{"formula": "rhombohedral NaLuS2", "sg": "R-3m, rhombohedral", "xc": "optB88-vdW", "volume per atom [A^3/atom]": 21.6, "experimental value": "volume 21.49 Å³/atom (293 K, diffraction)"}
{"formula": "KClO4", "sg": "Pnma", "xc": "B3LYP", "volume per atom [A^3/atom]": 16.2, "experimental value": "volume 14.80 Å³/atom (120 K, diffraction)"}